When alpha-zirconium monosilicide is calculated with GGA-PBEsol, the bulk modulus is 152 GPa. When AlCo₄Ge₃ (R3, #146) is calculated with r²SCAN, the bulk modulus is 177 GPa. We ran r²SCAN on BeTe₂Zn (Pna2₁, #33) and found that its bulk modulus is 54 GPa. We ran r2SCAN+rVV10 on K2Zn7Sn2As8 (P42/nmc) and found that its bulk modulus is 50 GPa. We ran r²SCAN on BiLa₂LiO₆ (P2₁/c, #14) and found that its bulk modulus is 94 GPa. We ran r2SCAN+rVV10 on Bi₂In₄SnTe (P4mm, #99) and found that its bulk modulus is 36 GPa. When La3Be2B4 (P-3m1) is calculated with r2SCAN+rVV10, the bulk modulus is 95 GPa. When CuLaNa₂Si₅Sr₃Zn₄ (R3m, #160) is calculated with r2SCAN+rVV10, the bulk modulus is 50 GPa. We ran r²SCAN on NiPV (Pnma, #62) and found that its bulk modulus is 181 GPa. When Lu₃Pd₄Y₄ (I4/mmm, #139) is calculated with r²SCAN, the bulk modulus is 73 GPa. When O₃PtSr (Cmcm, #63) is calculated with r²SCAN, the bulk modulus is 163 GPa. We ran r²SCAN on BaO₉Si₄ (C2/m, #12) and found that its bulk modulus is 41 GPa. When Bi₂S₄Si (Ccce, #68) is calculated with r2SCAN+rVV10, the bulk modulus is 43 GPa. We ran r²SCAN on K₅N₅OTi₃ (Ima2, #46) and found that its bulk modulus is 45 GPa. When Be5Ge2Si3N10 (Pna21) is calculated with r²SCAN, the bulk modulus is 224 GPa. When Fe5As4 (I4/m) is calculated with r²SCAN, the bulk modulus is 94 GPa. We ran r²SCAN on Mg₂N₃Ta (C2/m, #12) and found that its bulk modulus is 200 GPa. When β-silver telluride (P2₁/c, #14) is calculated with r2SCAN+rVV10, the bulk modulus is 38 GPa. Experiment gives it a bulk modulus of 66.48 GPa (monoclinic beta-Ag2Te, powder, 300 K, high-pressure XRD). We ran r²SCAN on NiPt₃W₂ (P2₁/m, #11) and found that its bulk modulus is 301 GPa. We ran r²SCAN on strontium gallate (Pnma, #62) and found that its bulk modulus is 174 GPa. When C₂Hf₃N₃Ti₃ (Cm, #8) is calculated with r²SCAN, the bulk modulus is 221 GPa. We ran GGA-PBEsol on Be₄Cu₉Mg₈ (P1, #1) and found that its bulk modulus is 87 GPa. When strontium manganite (Pm3̄m, #221) is calculated with r2SCAN+U, the bulk modulus is 189 GPa. Experimentally, SrMnO3 (6-layer polytype, P63/mmc) has a bulk modulus of 143.7 GPa (powder, synchrotron XRD in diamond anvil cell). We ran r²SCAN on Be₁₀Li₂₂O₂₁ (C2, #5) and found that its bulk modulus is 103 GPa. We ran r²SCAN on Y2Hf2NbN6 (C2/m) and found that its bulk modulus is 197 GPa. We ran r2SCAN+rVV10 on pyrochlore lead pyrotantalate (Fd3̄m, #227) and found that its bulk modulus is 176 GPa. When RbS₃₂Sc₁₃Ti₆ (P2/m, #10) is calculated with GGA-PBEsol, the bulk modulus is 21 GPa. When Co₁₂Cu₂Fe₁₅Ga₃ (R3̄m, #166) is calculated with r²SCAN, the bulk modulus is 178 GPa. We ran r2SCAN+rVV10 on Al₃Li₃Se₄SiTe₄ (P2, #3) and found that its bulk modulus is 33 GPa. We ran r²SCAN on GaIr₄Sc₅ (Pmma, #51) and found that its bulk modulus is 151 GPa. We ran r2SCAN+rVV10 on ordered MgTe₀.₅Se₀.₅ (P4̄m2, #115) and found that its bulk modulus is 44 GPa. When mercury titanate (R3̄, #148) is calculated with r2SCAN+U+rVV10, the bulk modulus is 157 GPa.